Calculated properties

fluorite CaF2, Ni substituting for Ca, 1/8 substitution
functional: r2SCAN
lattice constant a: 5.381 Å
ΔV/V (per-atom volumes): -3.158 %

GaNi4Zr (F-43m), Pb substituting for Ga, 1/4 substitution
functional: r2SCAN
lattice constant a: 6.784 Å
doped-site bond distance d_avg, averaged over the 16 nearest neighbours: 2.891 Å
ΔV/V (per-atom volumes): 2.397 %

MoWSSe2Te (P3m1), Sb substituting for Se (site 2 of 4), 1/12 substitution
functional: r2SCAN+D3(BJ)
lattice constant a: 3.331 Å
c: 26.23 Å
doped-site bond distance d_avg, averaged over the 3 nearest neighbours: 2.719 Å
ΔV/V (per-atom volumes): 0.271 %

AlZnBa2 (R3m)
functional: r2SCAN
lattice constant a: 4.546 Å
c: 27.58 Å
density: 3.704 g cm⁻³
avg. NN distance rNN: 3.079 Å
shortest interatomic distance: 2.625 Å

AlAg5 (P-3m1)
functional: r2SCAN
lattice constant a: 2.914 Å
c: 13.85 Å
density: 9.233 g cm⁻³
avg. NN distance rNN: 2.829 Å
shortest interatomic distance: 2.764 Å

Mo3Cr13 (Amm2), V substituting for Cr (site 3 of 7), 1 in 26
functional: r2SCAN
lattice constant a: 5.814 Å
lattice constant b: 8.202 Å
c: 8.230 Å
ΔV/V (per-atom volumes): 0.376 %

Al6Fe (Cmcm), Mn substituting for Fe, 1/4 substitution
functional: r2SCAN
lattice constant a: 7.403 Å
lattice constant b: 6.400 Å
c: 8.707 Å
doped-site bond distance d_avg, averaged over the 10 nearest neighbours: 2.522 Å
ΔV/V (per-atom volumes): 0.442 %

BiSr5As2 (Fmmm), Ni substituting for As, 1/8 substitution
functional: r2SCAN
lattice constant a: 12.00 Å
lattice constant b: 12.23 Å
c: 14.82 Å
doped-site bond distance d_avg, averaged over the 8 nearest neighbours: 3.216 Å
ΔV/V (per-atom volumes): -1.259 %

RhMoZrHf (F-43m)
functional: r2SCAN
lattice constant a: 6.558 Å

K2P3 (Fmmm), As substituting for P (8-fold site), dopant: As, 3.33%
functional: HSE06
lattice constant a: 8.668 Å
lattice constant b: 9.411 Å
c: 14.40 Å
doped-site bond distance d_avg, averaged over the 2 nearest neighbours: 2.278 Å
ΔV/V (per-atom volumes): 0.404 %

AlCr5V6 (Immm), Fe substituting for vanadium (next to 2 Al, 6 Cr and 6 V), dopant: Fe, 16.7%
functional: r2SCAN
lattice constant a: 4.042 Å
lattice constant b: 5.833 Å
c: 12.37 Å
doped-site bond distance d_avg, averaged over the 14 nearest neighbours: 2.663 Å
ΔV/V (per-atom volumes): -2.416 %

W3RhB3 (Cmcm)
functional: r2SCAN
lattice constant a: 3.194 Å
lattice constant b: 8.636 Å
c: 11.08 Å

W3NbS7Te (P3m1), P substituting for S (site 4 of 7), 1/21 substitution
functional: r2SCAN+D3(BJ)
lattice constant a: 3.258 Å
c: 24.86 Å
doped-site bond distance d_avg, averaged over the 3 nearest neighbours: 2.424 Å
ΔV/V (per-atom volumes): -0.367 %

4Hb-TaSe2 (P6_3/mmc), vanadium substituting for Ta (site 2 of 2), dopant: V, 25%
functional: r2SCAN+D3(BJ)
lattice constant a: 3.448 Å
doped-site bond distance d_avg, averaged over the 6 nearest neighbours: 2.519 Å
ΔV/V (per-atom volumes): -1.541 %

CaPt7Sb2P2 (I4/mmm)
functional: r2SCAN
lattice constant a: 3.929 Å
c: 29.37 Å

VMoSe4 (P-3m1), In substituting for vanadium, 1/6 substitution
functional: rVV10
lattice constant a: 3.402 Å
c: 25.95 Å
doped-site bond distance d_avg, averaged over the 6 nearest neighbours: 2.777 Å
ΔV/V (per-atom volumes): 2.316 %

CaGe2O5 (Pbam)
functional: r2SCAN
lattice constant a: 7.314 Å
lattice constant b: 8.294 Å
c: 5.722 Å
expt.: a = 7.306, b = 8.268, c = 5.714 Å (single crystal, 298 K, single-crystal X-ray diffraction, on the paper's own axes)

SnAl3Ga2Ba5 (P-6m2)
functional: r2SCAN
lattice constant a: 5.994 Å
c: 11.18 Å

alpha-MoNiO4, Be substituting for Ni (site 1 of 2), 1/4 substitution
functional: r2SCAN
lattice constant a: 9.501 Å
lattice constant b: 8.795 Å
c: 7.582 Å
doped-site bond distance d_avg, averaged over the 6 nearest neighbours: 2.249 Å
ΔV/V (per-atom volumes): -0.919 %

Ga7Hf (Fm-3m)
functional: r2SCAN
lattice constant a: 8.218 Å

In3GaN2As2 (Amm2)
functional: r2SCAN
lattice constant a: 3.781 Å
lattice constant b: 7.780 Å
c: 10.91 Å

Ca2Au3Ga4Al (C222)
functional: r2SCAN
lattice constant a: 5.882 Å
lattice constant b: 5.886 Å
c: 11.47 Å

Pt4Fe (R-3m)
functional: PBEsol
lattice constant a: 2.733 Å
c: 33.52 Å

Tl2Se2O5 (P1)
functional: HSE06
lattice constant a: 4.999 Å
lattice constant b: 6.320 Å
c: 7.570 Å